Within GGA-PBEsol, LaYGa2 (space group #123) is found to have a volume of 24 Å³ per atom.

Within r2SCAN+D4, BeCd3Se4 (space group #215) is found to have a volume of 25 Å³ per atom.

Within GGA-PBEsol, MgLa2Ag (space group #225) is found to have a volume of 28 Å³ per atom.

Within r²SCAN, Zr6N (space group #162) is found to have a volume of 21 Å³ per atom.

Within HSE06+D3(BJ), ThOHI (space group R-3m) is found to have a volume of 19 Å³ per atom.

Mn2GeTe4 (space group #121) was studied in GGA-PBEsol, where its volume equals 30 Å³ per atom.

ZrRhPt (space group #194) was studied in OFR2, where its volume equals 16 Å³ per atom.

Within LDA, K3SeO4H (space group P-43m) is found to have a volume of 18 Å³ per atom.

VAu4 (space group C2/m) was studied in HSE, where its volume equals 17 Å³ per atom.

Ni5PtCo2 (space group #139) was studied in GGA-PBEsol, where its volume equals 11 Å³ per atom.

Within PET-OMAD-S (machine-learned potential), BaSrAg2P2 (space group #164) is found to have a volume of 24 Å³ per atom.

Within r²SCAN, MgPdO3 (space group #182) is found to have a volume of 11 Å³ per atom.

Cs4Rb2PAs (space group #187) was studied in PET-OMAD-S (machine-learned potential), where its volume equals 43 Å³ per atom.

Sc3SiSe2 (space group Immm) was studied in PET-MAD-S 1.6 (machine-learned potential), where its volume equals 21 Å³ per atom.

PbZnO2 (space group #62) (pressure: 8 GPa) was studied in vdW-DF3-opt2, where its volume equals 13 Å³ per atom.

Within vdW-DF2, 1T-palladium disulfide (space group #164) is found to have a volume of 21 Å³ per atom. Experiment gives PdS2 (Pbca) a volume of 18.99 Å³/atom (diffraction).